Simulation summary

formula & symmetry & case & method & remark & result & lab value \\
\hline
NaAgO & Cmme & Co substituting for Ag, 1 in 8 & r²SCAN & - & calculated widest gap near the Fermi level 0.846 eV; calculated gap between filled and empty levels 0.846 eV & - \\
palmierite-type Nb₂Ba₃O₈ & - & - & HSE12 & - & calculated widest gap near the Fermi level 6.624 eV; calculated gap between filled and empty levels 6.624 eV & - \\
InGa₅Sb₆ (indium gallium antimonide) & No. 146 & point defect As_{Sb} (site 4 of 4), 1 in 24 & PBE0 & - & calculated widest gap near the Fermi level 1.044 eV; calculated gap between filled and empty levels 1.044 eV & - \\
alpha-gallium oxide & No. 167 & point defect Cr_{Ga}, 1 in 16 & PBEsol & doubtful & calculated widest gap near the Fermi level 1.703 eV & undoped Ga2O3 (α, corundum, R-3c): band gap 5.1 eV \\
CsScS₂ (cesium scandium sulfide) & No. 166 & point defect Ti_{Sc}, 1 in 7 & r²SCAN & - & calculated widest gap near the Fermi level 1.298 eV; calculated gap between filled and empty levels 0.599 eV & - \\
Ga₂AlSb₃ (gallium aluminum antimonide) & No. 9 & point defect P_{Sb} (site 1 of 3), 5.56% P & BEEF-vdW & - & calculated widest gap near the Fermi level 0.438 eV; calculated gap between filled and empty levels 0.438 eV & - \\
scheelite strontium tungstate & No. 88 & - & LDA & - & calculated widest gap near the Fermi level 4.253 eV; calculated gap between filled and empty levels 4.253 eV & - \\
BaTi2AlO6 & Cm & neutral Ti vacancy (6-fold site), 30-atom cell & HSE06 & doubtful: the cell, or its vacuum, may be too small for this result & calculated widest gap near the Fermi level 2.630 eV; calculated gap between filled and empty levels 2.630 eV; largest spin moment on one atom 0.476 μB & - \\
Ga₂S₂Te & No. 109 & - & DSH & - & calculated widest gap near the Fermi level 3.568 eV; calculated gap between filled and empty levels 3.568 eV & - \\
brownmillerite barium indate & - & point defect S_{O} (site 2 of 3), 1 in 20 & HSE06 & - & calculated widest gap near the Fermi level 2.115 eV; calculated gap between filled and empty levels 2.115 eV & Ba2In2O5 (Ima2): optical gap 2.94 eV (at an unstated temperature, by diffuse reflectance spectroscopy, on a polycrystal) \\
CuSnBiSe₃ (copper tin bismuth selenide) & No. 11 & neutral point defect Cu_{Sn}, 24-atom cell & RS-DDH & - & calculated widest gap near the Fermi level 0.492 eV; calculated gap between filled and empty levels 0.238 eV; net spin moment of the cell 1 μB; largest spin moment on one atom 0.238 μB & - \\
2H-ScCuO2 & P63/mmc & - & LDA & - & calculated widest gap near the Fermi level 2.382 eV; calculated gap between filled and empty levels 2.382 eV & ScCuO2 (phase not stated): band gap 3.5 eV \\